First-principles data

formula; space group; experiment; method; remark; result
nickel monoxide (NiO); R-3m, no. 166; ordered moment = 1.8 μB (NaCl type, rhombohedrally distorted, for Ni), Poisson's ratio = 0.28 (single crystal, 298 K, Voigt-Reuss-Hill average of measured pseudocubic elastic constants), longitudinal speed of sound = 6.58 km/s (trigonal, single crystal, 296 K, Hill average from single-crystal constants, ultrasonic pulse), transverse speed of sound = 3.614 km/s (trigonal, single crystal, 300 K, Hill average from single-crystal constants, ultrasonic pulse), Debye temperature = 571.8 K (trigonal, single crystal, 300 K, from elastic constants, ultrasonic pulse); GGA-PBEsol; -; "elastic stiffness c44 104.5 GPa; max. atomic spin moment ms 1.264 Bohr magnetons; Poisson's ratio from the Hill-averaged bulk and shear moduli 0.345; polycrystalline longitudinal elastic wave velocity vl 6.788 km/s; polycrystalline shear wave velocity 3.301 km/s; Debye temperature ΘD from the average sound velocity 536.0 K"
TiMoN; P3m1, no. 156; -; SevenNet-l3i5 (machine-learned potential); -; "elastic stiffness c44 74.58 GPa; Poisson's ratio from the Hill-averaged bulk and shear moduli 0.356; polycrystalline longitudinal elastic wave velocity vl 7.360 km/s; polycrystalline shear wave velocity 3.482 km/s; Debye temperature ΘD from the average sound velocity 508.8 K"
Ba2HgZnO4; P4/mmm; -; MACE-MPA-0 (machine-learned potential); -; "elastic stiffness c44 14.54 GPa; Poisson's ratio from the Hill-averaged bulk and shear moduli 0.310; polycrystalline longitudinal elastic wave velocity vl 3.657 km/s; polycrystalline shear wave velocity 1.918 km/s; Debye temperature ΘD from the average sound velocity 237.7 K"
Zn2AsBr; P3m1, no. 156; -; PET-OMat-S (machine-learned potential); -; "elastic stiffness c44 2.21 GPa; Poisson's ratio from the Hill-averaged bulk and shear moduli 0.310"
SrGdCu10; P6/mmm; -; SevenNet-0 (machine-learned potential); -; elastic stiffness c44 34.77 GPa
Li4Rh2HgPb; R3m, no. 160; -; MACE-MPA-0 (machine-learned potential); -; "elastic stiffness c44 15.89 GPa; Poisson's ratio from the Hill-averaged bulk and shear moduli 0.382; polycrystalline longitudinal elastic wave velocity vl 3.304 km/s; polycrystalline shear wave velocity 1.446 km/s; Debye temperature ΘD from the average sound velocity 191.7 K"
LuIn2GaO6; R3, no. 146; -; MACE-MPA-0 (machine-learned potential); -; "elastic stiffness c44 65.93 GPa; Poisson's ratio from the Hill-averaged bulk and shear moduli 0.317; polycrystalline longitudinal elastic wave velocity vl 5.749 km/s; polycrystalline shear wave velocity 2.979 km/s; Debye temperature ΘD from the average sound velocity 428.4 K"
NaTaSeS; P-6m2; -; PET-OMAD-S+D3(BJ) (machine-learned potential); -; "elastic stiffness c44 51.48 GPa; Poisson's ratio from the Hill-averaged bulk and shear moduli 0.239; polycrystalline longitudinal elastic wave velocity vl 4.563 km/s; polycrystalline shear wave velocity 2.674 km/s; Debye temperature ΘD from the average sound velocity 338.5 K"
FeIr3; Pm-3m, no. 221; -; GGA-PBE; not the ground state; "elastic stiffness c44 197.3 GPa; max. atomic spin moment ms 2.810 Bohr magnetons; Poisson's ratio from the Hill-averaged bulk and shear moduli 0.258; polycrystalline longitudinal elastic wave velocity vl 5.143 km/s; polycrystalline shear wave velocity 2.937 km/s; Debye temperature ΘD from the average sound velocity 403.3 K"
Ge3P4; P63/m; -; PET-OMAD-S (machine-learned potential); -; "elastic stiffness c44 22.70 GPa; Poisson's ratio from the Hill-averaged bulk and shear moduli 0.314; polycrystalline longitudinal elastic wave velocity vl 4.635 km/s; polycrystalline shear wave velocity 2.412 km/s; Debye temperature ΘD from the average sound velocity 283.6 K"
TaHfSi; P3_212, no. 153; -; PET-OMat-S (machine-learned potential); -; "elastic stiffness c44 64.39 GPa; Poisson's ratio from the Hill-averaged bulk and shear moduli 0.295; polycrystalline longitudinal elastic wave velocity vl 4.565 km/s; polycrystalline shear wave velocity 2.462 km/s; Debye temperature ΘD from the average sound velocity 313.5 K"
MgZn5S3Se3; P3m1; -; SevenNet-0 (machine-learned potential); -; elastic stiffness c44 21.58 GPa
calcite-type AlBO3; R-3c; -; MACE-MPA-0 (machine-learned potential); -; "elastic stiffness c44 94.83 GPa; Poisson's ratio from the Hill-averaged bulk and shear moduli 0.252; polycrystalline longitudinal elastic wave velocity vl 10.58 km/s; polycrystalline shear wave velocity 6.093 km/s; Debye temperature ΘD from the average sound velocity 996.9 K"
Tl2SnF6; P-3m1; -; CHGNet 0.3.0 (machine-learned potential); -; "elastic stiffness c44 7.24 GPa; Poisson's ratio from the Hill-averaged bulk and shear moduli 0.334; polycrystalline longitudinal elastic wave velocity vl 2.182 km/s; polycrystalline shear wave velocity 1.091 km/s; Debye temperature ΘD from the average sound velocity 137.3 K"
ZrNbGeSi; R3m, no. 160; -; PET-OMat-S (machine-learned potential); -; "elastic stiffness c44 93.72 GPa; Poisson's ratio from the Hill-averaged bulk and shear moduli 0.338; polycrystalline longitudinal elastic wave velocity vl 5.469 km/s; polycrystalline shear wave velocity 2.707 km/s; Debye temperature ΘD from the average sound velocity 340.0 K"
bcc elemental sodium; -; C44 = 4.2 GPa (cubic, single crystal, 298 K, adiabatic), Poisson's ratio = 0.34; PBEsol+D3(BJ); -; "elastic stiffness c44 7.64 GPa; Poisson's ratio from the Hill-averaged bulk and shear moduli 0.342"
CdI2-type stannic selenide; -; -; LDA; -; "elastic stiffness c44 14.23 GPa; Poisson's ratio from the Hill-averaged bulk and shear moduli 0.293"
Ru4GeSi3; R3; -; PET-OMat-S (machine-learned potential); -; elastic stiffness c44 74.40 GPa
CoPd2NiAl4; I4mm, no. 107; -; SevenNet-l3i5 (machine-learned potential); -; "elastic stiffness c44 54.18 GPa; Poisson's ratio from the Hill-averaged bulk and shear moduli 0.401; polycrystalline longitudinal elastic wave velocity vl 5.298 km/s; polycrystalline shear wave velocity 2.152 km/s; Debye temperature ΘD from the average sound velocity 306.4 K"
SnPbGe2; P-4m2, no. 115; -; GGA-PBE; -; "elastic stiffness c44 28.77 GPa; Poisson's ratio from the Hill-averaged bulk and shear moduli 0.268; polycrystalline longitudinal elastic wave velocity vl 3.343 km/s; polycrystalline shear wave velocity 1.882 km/s; Debye temperature ΘD from the average sound velocity 196.9 K"
PbSnO2S; P4/mmm; -; SevenNet-0 (machine-learned potential); -; "elastic stiffness c44 26.90 GPa; Poisson's ratio from the Hill-averaged bulk and shear moduli 0.270; polycrystalline longitudinal elastic wave velocity vl 4.657 km/s; polycrystalline shear wave velocity 2.614 km/s; Debye temperature ΘD from the average sound velocity 334.2 K"
CdZnGe2O6; R3, no. 146; -; SevenNet-l3i5 (machine-learned potential); -; "elastic stiffness c44 19.59 GPa; Poisson's ratio from the Hill-averaged bulk and shear moduli 0.333; polycrystalline longitudinal elastic wave velocity vl 5.142 km/s; polycrystalline shear wave velocity 2.572 km/s; Debye temperature ΘD from the average sound velocity 384.6 K"
Cu2ScGaO4; P-3m1, no. 164; -; MACE-MPA-0 (machine-learned potential); -; "elastic stiffness c44 25.57 GPa; Poisson's ratio from the Hill-averaged bulk and shear moduli 0.344; polycrystalline longitudinal elastic wave velocity vl 6.120 km/s; polycrystalline shear wave velocity 2.985 km/s; Debye temperature ΘD from the average sound velocity 431.0 K"
rock-salt hafnium(III) nitride; -; C44 = 150 GPa (295 K, neutron scattering), Poisson's ratio = 0.25 (cubic), Debye temperature = 421 K (B1, calorimetric, computed per mole of metal atoms only, low-temperature specific heat); GGA-PBE; -; "elastic stiffness c44 115.6 GPa; Poisson's ratio from the Hill-averaged bulk and shear moduli 0.260; polycrystalline longitudinal elastic wave velocity vl 5.909 km/s; polycrystalline shear wave velocity 3.366 km/s; Debye temperature ΘD from the average sound velocity 490.4 K"
CoZnTe2; R-3m, no. 166; -; MACE-MPA-0 (machine-learned potential); -; "elastic stiffness c44 23.32 GPa; Poisson's ratio from the Hill-averaged bulk and shear moduli 0.322; polycrystalline longitudinal elastic wave velocity vl 3.548 km/s; polycrystalline shear wave velocity 1.819 km/s; Debye temperature ΘD from the average sound velocity 219.3 K"
Li2SnMoO6; R3, no. 146; -; PET-OMAD-S (machine-learned potential); -; "elastic stiffness c44 93.53 GPa; Poisson's ratio from the Hill-averaged bulk and shear moduli 0.228; polycrystalline longitudinal elastic wave velocity vl 6.702 km/s; polycrystalline shear wave velocity 3.977 km/s; Debye temperature ΘD from the average sound velocity 601.1 K"
MnFePt3Ni3; P-4m2, no. 115; -; PET-OMat-S (machine-learned potential); -; "elastic stiffness c44 109.5 GPa; Poisson's ratio from the Hill-averaged bulk and shear moduli 0.294; polycrystalline longitudinal elastic wave velocity vl 4.614 km/s; polycrystalline shear wave velocity 2.491 km/s; Debye temperature ΘD from the average sound velocity 350.3 K"
Pb2TiMnO6; P4/mmm, no. 123; -; SevenNet-l3i5 (machine-learned potential); -; elastic stiffness c44 82.02 GPa
BiSb3Se6; R3m; -; PET-OMat-S+D3(BJ) (machine-learned potential); -; "elastic stiffness c44 22.85 GPa; Poisson's ratio from the Hill-averaged bulk and shear moduli 0.292"
NaHgP; P6_3mc, no. 186; -; GGA-PBEsol; -; "elastic stiffness c44 4.03 GPa; Poisson's ratio from the Hill-averaged bulk and shear moduli 0.329"
ZrAl; P4/mmm, no. 123; -; PET-MAD-S 1.6 (machine-learned potential); -; "elastic stiffness c44 88.50 GPa; Poisson's ratio from the Hill-averaged bulk and shear moduli 0.279; polycrystalline longitudinal elastic wave velocity vl 5.880 km/s; polycrystalline shear wave velocity 3.256 km/s; Debye temperature ΘD from the average sound velocity 403.3 K"
Sn2Pb3Ge5; R3m, no. 160; -; PET-OMAD-S (machine-learned potential); -; elastic stiffness c44 14.40 GPa